Calculated properties

Within r²SCAN+rVV10, Tl2SiS3(110) surface in P-1 is found to have an E_surf of 0.25 J m⁻². KZr2Te4 in R-3m was studied in r²SCAN+rVV10, where its atomic volume equals 30.9 Å³ per atom. VSi7As8S8 in P1 was studied in DFT-HSE06, where its computed band gap equals 1.38 eV. PbHg7Zn8S16 in P1 was studied in r²SCANh, where its computed band gap equals 1.45 eV. Y3Ni5Al19 in Cmcm was studied in DFT-r2SCAN, where its lowest antisite pair formation energy equals 1.60 eV. The (2-30) surface of Hf11N12 in P-1 (slab: large) was studied in RPBE, where its RPBE-calculated oxygen adsorption energy ΔE_O* equals -1.15 eV. Within RPBE, BiGa2Te3(103) surface in Immm is found to have an E_surf of 0.07 J m⁻². Within r²SCANh, PrY7Ta24N48 in Cm is found to have an atomic volume of 11.3 Å³ per atom. Within r²SCAN0, Ba8ScZr7O24 in Pm-3m is found to have a computed band gap of 0.00 eV. Within DFT-r2SCAN, V6NiSi(211) surface in Pm-3 is found to have a work function Φ of 4.09 eV. Ca2SeCl2 in P-3m1 was studied in an estimate of Ce³⁺'s light (PBEsol ΔSCF and a learned potential's force constants, scaled to measurement), where its estimated E_em (Ce³⁺, 5d→4f) equals 3.07 eV. Within DFT-r2SCAN, Ag3GeO4(110) surface in C2 (remark: perhaps lowered by a distortion) is found to have an E_surf of 0.52 J m⁻². Within r²SCAN+rVV10, Pb2InI5(100) surface in I4/mcm is found to have an E_surf of 0.24 J m⁻². Within DFT-HSE06, Ca7Ti8SnO24 in I-4m2 is found to have a net spin moment of 0.00 μB per atom. Within DFT-r2SCAN, Ti3CSe in Cmcm is found to have a net spin moment of 0.00 μB per atom. Within DFT-r2SCAN, Hf4TaRu5 in P4/mmm is found to have a calculated density of 14.01 g/cc, a ΔE vs. competing phases of 17 meV per atom, a cohesive energy of the solid of 7.25 eV atom⁻¹ and a density of states at the Fermi level of 0.38 per eV per atom.